Calculated properties

Rb2IrO2F4 (space group C2/m), S substituting for O, 1 in 8; r2SCAN; substitution energy 1.95 eV
CuPtNb, (11$\bar{2}$0) slab, approximately 9 Å thick; LDA; work function 5.01 eV
trigonal Ag$_3$NaK$_2$C$_6$N$_6$ (space group P$\bar{3}$1m); r2SCAN; lattice constant a 6.880 Å; lattice constant c 8.688 Å [experiment: a = 7.051, c = 8.577 Å (diffraction)]
monoclinic Al$_3$GaN$_2$As$_2$ (space group Pm), Si-for-Al substitution (site 1 of 3), 1-in-12 replacement; r2SCAN; density of states within about 0.4 eV of the Fermi level 0.086 states/eV per atom
rhombohedral Ir$_3$VY$_2$ (space group R$\bar{3}$m), neutral Y vacancy, 24-atom supercell, referenced to the pure elements; r2SCAN; formation energy 3.34 eV
Ti5Si3 (space group P63/mcm), V substituting for Si, 1 in 12; r2SCAN; lattice constant a 7.457 Å; lattice constant c 5.127 Å; mean distance from the doped site to its 11 nearest neighbours 2.689 Å; change in volume per atom 0.590 %
Hf2NiC (space group Cmcm); mBEEF (remark: doubtful: it includes the strain energy of another functional's geometry); formation energy -0.76 eV per atom
orthorhombic Fe$_2$MoB$_4$(001) (space group Immm), 12.5 Å thick film; PBEsol; density of states within about 0.2 eV of the Fermi level 0.511 states/eV per atom; spin polarisation near the Fermi level -47.69 %; largest spin moment on one atom 1.619 μB